Calculated properties

Compound, Space group, Case, observed, Functional, Remark, Result
Sc2SeTe, R-3m, -, -, r2SCAN, -, atomic volume 22.9 Å³/atom
Ta4W5, "P-3m1, trigonal", -, -, PET-OMat-S (machine-learned potential), -, bulk elastic modulus 243 GPa
Na2TlPSe4, I-42m, -, -, HSE06, -, theoretical E_gap 2.83 eV
Mn2RhB2, "Cmmm, orthorhombic", -, -, HSE06, -, average DOS within approximately ±0.2 eV of the Fermi level 0.219 states/eV per atom; spin polarization near the Fermi level 36.79 %; largest single-site spin moment (m_max) 3.777 μB
Ga3AlNSb2As, "Pm, monoclinic", -, -, optB88-vdW, -, theoretical E_gap 0.00 eV
TeAsBr, "P6_3mc, hexagonal", lattice parameters set to TeAsCl values, -, HSE06+D3, -, theoretical minimum direct band gap 1.430 eV
Hf4PtCu, P4/mmm, -, -, r²SCAN-L, -, atomic volume 19.1 Å³/atom
ordered AuIn0.5Ga0.5Te2, "I-42m, tetragonal", -, -, WC, -, enthalpy of formation -0.18 eV per atom
Nb2Pd, I4/mcm, "-2.4% biaxial strain in the (001) plane, other dimensions held", -, r2SCAN, -, average nearest-neighbor distance ⟨d_NN⟩ 2.607 Å; shortest Pd–X distance (X in the first shell) 2.576 Å; distance from Pd to its farthest first-shell neighbor 2.699 Å
LaZn3, Pmmn, on the lattice of LaAl3, -, HSE06, -, average DOS within approximately ±0.2 eV of the Fermi level 0.687 states/eV per atom
HfCoV2Ge2, "I4mm, tetragonal", -, -, HSE06, -, theoretical E_gap 0.00 eV
FePtP, "P4/nmm, tetragonal", -, -, r2SCAN, -, atomic volume 12.7 Å³/atom
Mg2CdZnSe4, R3m, -, -, r2SCAN, without LO-TO splitting, top zone-centre optical mode 321 cm-1
Na4Zn, "I4/mmm, tetragonal", -, -, AM05, -, atomic volume 29.6 Å³/atom
Te, R-3, -, Te (P3121): volume 33.99 Å³/atom (diffraction), PET-OMAD-S (machine-learned potential), -, atomic volume 32.9 Å³/atom
tin carbide, "P4_2/mnm, tetragonal", under uniaxial strain of +1% in the [001] direction, -, r2SCAN, -, mean ε_trans -0.242 %
lead metatantalate, "P4/mmm, tetragonal", "+2.25% strain along the [001] axis, no transverse cell relaxation", -, PBEsol, -, strain energy 7.859 meV/atom; uniaxial stress (tension positive) 7.708 GPa
Al2TeSe4, "I4/m, tetragonal", -, -, PBEsol, doubtful, m_e* 0.25 m0
HP-bismuth oxide, "P31c, trigonal", +1.6% biaxial strain parallel to (0001), unstrained Bi2O3 (δ): band gap 2.75 eV (indirect), HSE06, -, theoretical E_gap 2.76 eV
Cd3S2Se, Immm, -, -, r2SCAN, -, atomic volume 21.2 Å³/atom
lithium aluminum disulfide, "R-3m, rhombohedral", -, -, r2SCAN, -, atomic volume 19.5 Å³/atom
Mg2Sr, "I4_1/amd, tetragonal", -, -, r2SCAN, -, average DOS within approximately ±0.4 eV of the Fermi level 0.717 states/eV per atom
ordered SnSe0.5S0.5, "Cm, monoclinic", -, -, PBEsol, -, largest normal-mode wavenumber at the simulation cell's Brillouin-zone center 274.0 cm-1; alloy formation enthalpy from the I4/m parent compounds SnS and SnSe 5.261 meV/atom
MnFe2Al3, P4/mmm, -, -, HSE06, doubtful: it relaxed to a cell whose proportions differ from the given one's by over 8%, min. optical phonon freq. at Γ (imag. as negative) -522.9 cm-1
stannite copper cadmium tin sulfide, "I-42m, tetragonal", -, -, HSE06, -, enthalpy of formation -0.52 eV per atom
MgPtCuSn, "F-43m, cubic", -, -, PBEsol+SOC, -, min. optical phonon freq. at Γ (imag. as negative) 75.62 cm-1
ordered Cd0.25Mg0.75Se, "R-3m, rhombohedral", -, -, r²SCAN+rVV10+SOC, -, theoretical minimum direct band gap 1.908 eV
AlGaS2Te, Cc, -, -, PBEsol, -, ε(0) 9.1
V2MoCu, "P4/nmm, tetragonal", -, -, MACE-MPA-0 (machine-learned potential), -, min. optical phonon freq. at Γ (imag. as negative) 58.01 cm-1
Ni4In5Sn3, "P-43m, cubic", -, -, LDA, -, atomic volume 18.6 Å³/atom
InWN3, "P2_1/m, monoclinic", -, -, PET-MAD-S 1.6 (machine-learned potential), -, min. optical phonon freq. at Γ (imag. as negative) 49.79 cm-1
CdBe2Zn2Se5, "R3m, rhombohedral", -, -, r2SCAN, -, enthalpy of formation -0.79 eV per atom